| crystal | symmetry | functional | V/N [Å^3/atom] | expt. |
|---|---|---|---|---|
| trigonal Au1 Bi2 Ni1 | P-3m1, no. 164 | r2SCAN | 22.5 | - |
| RbKGeF6 | P3m1 | PBEsol | 15.0 | - |
| VO2 | Cmcm | r2SCAN | 11.7 | VO2 (P21/c): volume 9.79 Å³/atom (diffraction) |
| cubic manganese diantimonide | Pa-3, no. 205 | CHGNet 0.3.0 (machine-learned potential) | 22.3 | - |